Calculated properties

compound  symmetry  system  experiment  method  remark  result
cubic Cu3N  -  +1.6% (110) biaxial strain  -  PBEsol+U  -  strain energy per atom 3.373 meV atom⁻¹; avg. in-plane stress (+ = tension) 2.405 GPa
ZrNi2Cu3  P6/mmm  -  -  LDA  -  formation enthalpy -0.21 eV/atom
Cd4Zn3S6Se  R3m  +1% (0001) biaxial strain, out-of-plane dimension fixed  -  GGA-PBEsol  -  lowest zone-center optical phonon frequency (negative if imaginary) 25.13 cm^-1
MoAs  P-6m2  on the lattice of MoP  -  PET-OMAD-S (machine-learned potential)  without LO-TO splitting  top zone-centre optical mode 375 cm^-1
zinc-blende ZnS  F-43m  -0.8% biaxial strain in the (110) plane  unstrained ZnS (F-43m): thermal conductivity 27 W/(m K) (m-ZnS grade)  PET-MAD-S 1.6 (machine-learned potential)  -  lowest zone-center optical phonon frequency (negative if imaginary) 280.0 cm^-1; isotropic average of the lattice thermal conductivity tensor at 300 K 45.84 W/(m K); orientation-averaged phonon thermal conductivity at 300 K for isotopically pure material 53.39 W/(m K)
EuGe2-type BaSi2  -  -0.75% (0001) biaxial strain  -  GGA-PBEsol  -  N(E) within ~0.2 eV of EF 0.354 states/eV per atom; ⟨vF⟩ 5.963 10⁵ m/s; Drude ħω_p (rms average over x, y and z) 4.032 eV; ħω_p,ab 4.297 eV; c-axis Drude plasma frequency 3.442 eV; directionally averaged resistivity–mean free path product 21.14 10⁻¹⁶ Ω m²
TiCo4Ag3  I4/mmm  -  -  PET-OMat-S (machine-learned potential)  -  elastic stiffness c44 73.23 GPa; νH 0.321; polycrystalline longitudinal sound velocity 4.644 km s⁻¹; aggregate shear-wave velocity VS 2.385 km s⁻¹; elastic-constant Debye temperature TD 329.9 K
Pd2InMg  Fm-3m  -  -  BEEF-vdW  -  N(E) within ~0.2 eV of EF 0.373 states/eV per atom; ⟨vF⟩ 9.743 10⁵ m/s; Drude ħω_p (rms average over x, y and z) 7.808 eV; directionally averaged resistivity–mean free path product 8.370 10⁻¹⁶ Ω m²
K2AlF6  P-3m1  -  -  BEEF-vdW  -  cell volume per atom 15.4 A^3/atom
Mg5S3SeTe  Imm2  -  -  PET-MAD-S 1.6 (machine-learned potential)  without LO-TO splitting  top zone-centre optical mode 384 cm^-1
m-HfO2  -  -  smallest direct gap 5.61 eV (monoclinic, powder, 300 K, diffuse reflectance)  LDA  -  calculated Eg^dir 4.106 eV
Y2ScInN4  Cmmm  +1.2% (001) biaxial strain  -  r²SCAN  -  lattice constant a 6.774 angstrom; unit-cell edge length b 9.636 angstrom; lattice parameter c 3.350 angstrom; density ρ 5.977 g/cm3; mean nearest-neighbour (NN) spacing 2.344 angstrom; shortest center-to-vertex distance in the N coordination polyhedron 2.288 angstrom
Si7C  Pmm2  ε = +2.4% along [010], all other strain components zero  -  r²SCAN  -  strain energy per atom 7.141 meV atom⁻¹; uniaxial normal stress (compression negative) 5.356 GPa
MgRhN  P4/mmm  -  -  SevenNet-l3i5 (machine-learned potential)  -  cell volume per atom 12.5 A^3/atom
Sr9Te2Se  C2/m  using the Ba9Te2Se cell parameters  -  BEEF-vdW  -  N(E) within ~0.4 eV of EF 0.990 states/eV per atom
In2Si2TeS5  Cm  -  -  rVV10  -  hole conductivity effective mass (directional harmonic mean) 0.766 mₑ; G_VRH 16.46 GPa; isotropic Young's modulus in the Voigt–Reuss–Hill (VRH) scheme 42.31 GPa; largest normal-mode wavenumber at the simulation cell's Brillouin-zone center 535.5 cm^-1; alloy formation enthalpy from the P-31m parent compounds InSiTe3 and InSiS3 11.67 meV atom⁻¹; νH 0.286
BiSeO  I4/mmm  -  -  optB88-vdW  -  formation enthalpy -0.87 eV/atom
IrNi  Pm-3m  -  -  RPA@PBEsol  doubtful: it includes the strain energy of another functional's geometry  formation enthalpy 0.12 eV/atom
Na2GeBr4  Cmmm  -  -  PET-OMat-S (machine-learned potential)  -  formation enthalpy -1.28 eV/atom
ordered Ta0.5Nb0.5Mo  Pm  -  -  OFR2  -  N(E) within ~0.2 eV of EF 0.661 states/eV per atom; ⟨vF⟩ 6.014 10⁵ m/s
MgYZn4  Immm  -  -  HISS  without LO-TO splitting  top zone-centre optical mode 226 cm^-1
Pb5Si3  Pm  -  -  GGA-PBEsol  -  N(E) within ~0.2 eV of EF 0.239 states/eV per atom
Al2O3  R3m  +1.5% biaxial strain in the (0001) plane  -  rigid-ion Morse (force field)  -  strain energy per atom 6.361 meV atom⁻¹; avg. in-plane stress (+ = tension) 7.518 GPa
ordered Sn0.1Ge0.3Si0.6  Imm2  +3% (100) biaxial strain, out-of-plane dimension fixed  -  BEEF-vdW  doubtful: the gap is so narrow that the bands may be crossed or inverted  calculated band gap 0.14 eV